Calculated properties

Nowotny–Juza LiCdP by revPBE+D3 → calculated band gap 0.97 eV [experiment: band gap = 1.3 eV (half-Heusler)]
BaGa4Se7 (space group Pc), on the r2SCAN+rVV10 structure by PBE0 → calculated band gap 3.25 eV [experiment: band gap = 2.91 eV (80 K)]